Task: estimate the SevenNet-l3i5+D3(BJ) (machine-learned potential) result for LiAgN2O4 in Cm (remark: without LO-TO splitting).
Answer: highest phonon wavenumber at q = 0 (without LO–TO splitting) 1343 cm^-1

Task: estimate the MACE-MPA-0 (machine-learned potential) result for Na2NbBiO6 in R3 (remark: without LO-TO splitting).
Answer: highest phonon wavenumber at q = 0 (without LO–TO splitting) 668 cm^-1

Task: estimate the DFT (PBE) result for AlBN2 in P3m1 (at 10 GPa) (remark: without LO-TO splitting).
Answer: highest phonon wavenumber at q = 0 (without LO–TO splitting) 1162 cm^-1

Task: estimate the PET-OMat-S (machine-learned potential) result for RhCu in Pm-3m (remark: without LO-TO splitting).
Answer: highest phonon wavenumber at q = 0 (without LO–TO splitting) 232 cm^-1

Task: estimate the DFT (PBEsol) result for L12 LaPd3 in Pm-3m (under biaxial strain of -3% in the (001) plane) (remark: without LO-TO splitting).
Answer: highest phonon wavenumber at q = 0 (without LO–TO splitting) 178 cm^-1

Task: estimate the DFT (PBE) result for WC-type MoN in P-6m2 (+3% biaxial strain in the (0001) plane) (remark: without LO-TO splitting).
Answer: highest phonon wavenumber at q = 0 (without LO–TO splitting) 449 cm^-1

Task: estimate the Stillinger-Weber (force field) result for ZnSe in P6422 (remark: without LO-TO splitting).
Answer: highest phonon wavenumber at q = 0 (without LO–TO splitting) 282 cm^-1
Measurements on ZnSe (zincblende, F-43m) find a highest zone-centre phonon of 207 cm⁻¹ (Raman scattering).

Q: What does DFT (PBEsol) give for In2Cu in Fm-3m (+1.6% [001] uniaxial strain) (remark: without LO-TO splitting)?
A: The highest phonon wavenumber at q = 0 (without LO–TO splitting) is 158 cm^-1.